Computed values

PBEsol with spin–orbit coupling gives YIrSi$_{3}$ (I4mm, #107) an electron phonon coupling lambda of 0.38, a three lowest branches share of lambda of 28 %, a superconducting temperature of 0.21 K, a superconducting temperature anisotropic of 0.23 K, a superconducting temperature by McMillan's formula of 0.25 K and a superconducting temperature by Allen and Dynes formula of 0.26 K.
DFT (r2SCAN) predicts that Ca3Rh8B6 (Fmmm) has an electron phonon coupling lambda of 0.34, a three lowest branches share of lambda of 9 %, a superconducting temperature of 0.00 K, a superconducting temperature anisotropic of 0.54 K, a Sommerfeld coefficient with phonon enhancement of 15 mJ/(K² mol of formula units) and a states of both spins at Fermi level of 0.27 per eV per atom. Experiment gives Ca3Rh8B6 (Fmmm) a superconducting temperature of 4 K.
PBEsol with spin–orbit coupling gives SrAuIn$_{2}$Ge (I4mm, #107) an electron phonon coupling lambda of 0.33, a three lowest branches share of lambda of 35 %, a superconducting temperature of 0.00 K, a superconducting temperature anisotropic of 0.00 K, a Sommerfeld coefficient with phonon enhancement of 3.7 mJ/(K² mol of formula units) and a states of both spins at Fermi level of 0.24 per eV per atom.
DFT (r2SCAN) gives cubic Laves phase ZrW$_{2}$ an electron phonon coupling lambda of 0.21, a three lowest branches share of lambda of 17 %, a superconducting temperature of 0.00 K, a superconducting temperature anisotropic of 0.00 K, a Sommerfeld coefficient with phonon enhancement of 3.3 mJ/(K² mol of formula units) and a states of both spins at Fermi level of 0.39 per eV per atom. In the lab, it shows a superconducting temperature of 2.16 K.
DFT (r2SCAN) gives D019 WIr$_{3}$ an electron phonon coupling lambda of 0.40, a three lowest branches share of lambda of 11 %, a superconducting temperature of 0.38 K, a superconducting temperature anisotropic of 0.40 K, a superconducting temperature by McMillan's formula of 0.42 K and a superconducting temperature by Allen and Dynes formula of 0.42 K.
PBEsol with spin–orbit coupling predicts that HfPdGa (P$\bar{6}$2c, #190) has an electron phonon coupling lambda of 0.50, a three lowest branches share of lambda of 37 %, a superconducting temperature of 0.65 K, a superconducting temperature anisotropic of 0.71 K, a superconducting temperature by McMillan's formula of 0.77 K and a superconducting temperature by Allen and Dynes formula of 0.79 K.
DFT (r2SCAN) gives antiperovskite Ni$_{3}$InN an electron phonon coupling lambda of 0.25, a three lowest branches share of lambda of 27 %, a superconducting temperature of 0.00 K, a superconducting temperature anisotropic of 0.00 K, a Sommerfeld coefficient with phonon enhancement of 4.3 mJ/(K² mol of formula units) and a states of both spins at Fermi level of 0.29 per eV per atom.
DFT (r2SCAN) gives Ta$_{2}$Se (P4/nmm, #129) an electron phonon coupling lambda of 1.12, a three lowest branches share of lambda of 51 %, a superconducting temperature of 8.7 K, a superconducting temperature anisotropic of 9.3 K, a superconducting temperature by McMillan's formula of 8.7 K and a superconducting temperature by Allen and Dynes formula of 9.4 K. In experiments on Ta2Se (P4/nmm), the electron–phonon coupling constant is 0.61 (layered tetragonal, tP6, ceramic, by McMillan's formula, heat capacity with McMillan equation) and the superconducting temperature is 3.8 K (by susceptibility, resistivity and heat capacity, on a polycrystal).
DFT (r2SCAN) gives BaPt (P6$_{3}$/mmc, #194) an electron phonon coupling lambda of 0.13, a three lowest branches share of lambda of 44 %, a superconducting temperature of 0.00 K, a superconducting temperature anisotropic of 0.00 K, a Sommerfeld coefficient with phonon enhancement of 1.2 mJ/(K² mol of formula units) and a states of both spins at Fermi level of 0.23 per eV per atom.
DFT (r2SCAN) gives BaIrIn$_{2}$ (Cmcm, #63) an electron phonon coupling lambda of 0.42, a three lowest branches share of lambda of 27 %, a superconducting temperature of 0.23 K, a superconducting temperature anisotropic of 0.28 K, a superconducting temperature by McMillan's formula of 0.27 K and a superconducting temperature by Allen and Dynes formula of 0.28 K.
PBEsol with spin–orbit coupling gives PtZn$_{3}$ (I4/mmm, #139) an electron phonon coupling lambda of 0.35, a three lowest branches share of lambda of 64 %, a superconducting temperature of 0.00 K, a superconducting temperature anisotropic of 0.12 K, a Sommerfeld coefficient with phonon enhancement of 2.9 mJ/(K² mol of formula units) and a states of both spins at Fermi level of 0.23 per eV per atom.
DFT (r2SCAN) gives BaGa$_{4}$ (I4/mmm, #139) an electron phonon coupling lambda of 0.42, a three lowest branches share of lambda of 27 %, a superconducting temperature of 0.34 K, a superconducting temperature anisotropic of 0.35 K, a superconducting temperature by McMillan's formula of 0.41 K and a superconducting temperature by Allen and Dynes formula of 0.41 K.
DFT (r2SCAN) gives CuAu3 (Pm-3m) an electron phonon coupling lambda of 0.23, a three lowest branches share of lambda of 42 %, a superconducting temperature of 0.00 K, a superconducting temperature anisotropic of 0.00 K, a Sommerfeld coefficient with phonon enhancement of 3.3 mJ/(K² mol of formula units) and a states of both spins at Fermi level of 0.28 per eV per atom.
PBEsol with spin–orbit coupling gives Hf6Al2N (Fm-3m) an electron phonon coupling lambda of 0.70, a three lowest branches share of lambda of 18 %, a superconducting temperature of 3.8 K, a superconducting temperature anisotropic of 3.8 K, a superconducting temperature by McMillan's formula of 4.1 K and a superconducting temperature by Allen and Dynes formula of 4.3 K.
PBEsol with spin–orbit coupling predicts that hcp Re (P63/mmc) has an electron phonon coupling lambda of 0.52, a three lowest branches share of lambda of 57 %, a superconducting temperature of 1.6 K, a superconducting temperature anisotropic of 1.7 K, a superconducting temperature by McMillan's formula of 1.8 K and a superconducting temperature by Allen and Dynes formula of 1.8 K. Measurements on Re (P63/mmc) find an electron–phonon coupling constant of 0.46 (by McMillan's formula) and a superconducting temperature of 1.7 K (bulk).
DFT (r2SCAN) gives ZrNiAl-type TbPdAl an electron phonon coupling lambda of 0.47, a three lowest branches share of lambda of 24 %, a superconducting temperature without 4f moments of 0.64 K, a superconducting temperature anisotropic without 4f moments of 0.72 K, a superconducting temperature by McMillan's formula without 4f moments of 0.74 K and a superconducting temperature by Allen and Dynes formula without 4f moments of 0.76 K.